ScSrLi₃Te₄ in P-43m; PBE0; computed energy gap: 3.54 eV
ZrAlCN in P4/mmm, +1.5% biaxial strain in the (001) plane, other dimensions held; DFT (LDA); computed energy gap: 0.00 eV
AgLiF₂ in R-3m, -1% uniaxial strain along [1-100]; DFT-PBE; computed energy gap: 1.83 eV
Na3OCl in Pm-3m, +2% biaxial strain in the (111) plane, other dimensions held; HSE06@PBE; computed energy gap: 3.52 eV
Pb2FeNbO6 in Fm-3m, spins ferromagnetic; DFT-HSE06; computed energy gap: 0.00 eV [observed: PbFe0.5Nb0.5O3 (perovskite, Cm): band gap = 2.55 eV (powder, UV-Vis spectroscopy)]
ZrTiBa₂O₆ in P4/mmm; DFT-HSE06; computed energy gap: 3.30 eV [observed: ZrTiBa2O6 (alloy, Pm-3m): band gap = 3.3 eV (diffuse reflectance)]
HfZr3S8 in P1, -2.4% uniaxial strain along [100]; DFT-PBE; computed energy gap: 0.61 eV
GeSi5N8 in I-4, +3% biaxial strain in the (110) plane; HSE06@PBE; computed energy gap: 4.41 eV
Hf₇Sr in Pmm2; BLYP; computed energy gap: 0.00 eV
VMo₂WS₈ in Imm2, -3.6% biaxial strain in the (010) plane, other dimensions held; DFT-r2SCAN; computed energy gap: 0.00 eV
beta-TaNO in P21/c; HSE06@PBE; computed energy gap: 3.30 eV [observed: band gap = 2.5 eV (approximate value)]
NbCoSc₂O₆ in C2/m; optB88-vdW (remark: doubtful: the gap is so narrow that the bands may be crossed or inverted); computed energy gap: 0.08 eV
R8 Ge, +2.4% biaxial strain in the (0001) plane; GFN1-xTB (tight binding); computed energy gap: 0.00 eV
Zn2GaIn3O8 in R-3m; HSEsol; computed energy gap: 2.97 eV
AlIn₅N₆ in Cm, at 10 GPa; revPBE+D3(BJ); computed energy gap: 0.42 eV
trigonal Ge₂Sb₂Te₅; GLLB-SC; computed energy gap: 0.63 eV [observed: optical gap = 0.5 eV (hexagonal)]
GeSb2Te4 in I-4m2, at 3 GPa; DFT (LDA); computed energy gap: 0.00 eV
Mo₃WTe₈ in P-6m2; r²SCAN+rVV10; computed energy gap: 0.82 eV
TaInPBr, sheet; HSE03 (remark: doubtful: the step to a band edge, which was taken from another method's bands, may not hold here); computed energy gap: 0.00 eV
Zn4Se3Te in Pmm2; PBE0; computed energy gap: 2.42 eV
ScLaB₂S₆ in R-3; revTPSS; computed energy gap: 2.09 eV
Sn2OF2 in C2/m, -0.5% biaxial strain in the (001) plane; HSE06@PBE (remark: doubtful: the k-points may have missed a band edge, or a crossing of bands); computed energy gap: 3.20 eV
NbCuP₂ in R-3m; DFT-PBEsol; computed energy gap: 0.00 eV
Si₃Ge₃N₈ in R3; HSE06@PBE; computed energy gap: 4.33 eV